First-principles data

With MACE-MPA-0 (machine-learned potential), we obtain for BaBi$_{2}$HfO$_{6}$ (barium bismuth hafnium oxide) in No. 155 (6 GPa) a volume per atom of 16.1 Å^3/atom. With GGA-PBEsol, we obtain for HfTiGe$_{2}$ (hafnium titanium germanide) in No. 31 (lattice fixed to that of HfTiSi$_{2}$) an electronic DOS in a window of about ±0.2 eV centered on the Fermi energy of 0.244 states/eV per atom. Calculations on Zr$_{6}$CN$_{5}$ in No. 10 with SCAN yield an electronic DOS in a window of about ±0.4 eV centered on the Fermi energy of 0.297 states/eV per atom. Experimentally, MnPd (P4/mmm) has a volume of 14.84 Å³/atom (diffraction). Calculations on MnPd intermetallic in No. 12 with PET-OMat-S (machine-learned potential) (remark: not the ground state) yield a volume per atom of 15.3 Å^3/atom. Calculations on BiSbSe$_{2}$Te in No. 12 (uniaxially strained by -1% along [001]) with PBE+D3(BJ) yield a volume per atom of 28.9 Å^3/atom. With PBE+D3(BJ), we obtain for Sb$_{2}$Te$_{2}$ClI in No. 156 a ΔH$_{f}$ of -0.44 eV per atom. Calculations on Co3Sn3Si in Cm (+1% biaxial strain in the (001) plane) with GGA-PBEsol yield a volume per atom of 16.4 Å^3/atom. As measured, unstrained ZnO (P63mc) has a highest zone-centre phonon of 551.7 cm⁻¹ (single crystal, 10 K, inelastic neutron scattering). Calculations on zincblende ZnO (uniaxially strained by +0.8% along [111]) with rigid-ion Morse (force field) (remark: without LO-TO splitting) yield a top zone-centre optical mode of 469 cm^-1. Calculations on Ag$_{2}$CoSn intermetallic in No. 25 with MACE-MPA-0 (machine-learned potential) yield a ΔH$_{f}$ of 0.18 eV per atom. Calculations on InGa$_{3}$O$_{6}$ (indium gallium oxide) in No. 8 with GGA-PBE (remark: doubtful) yield a hole effective mass m$_{h}$* harmonically averaged over directions of 3.617 m₀. Calculations on SiGe$_{3}$O$_{8}$ in No. 5 (uniaxially strained by +1% along [100]) with GGA-PBEsol yield an average electron effective mass of 0.50 m₀. With GGA-PBE, we obtain for Lu$_{2}$AlN$_{3}$ (lutetium aluminum nitride) in No. 164 (3 GPa) a volume per atom of 11.7 Å^3/atom.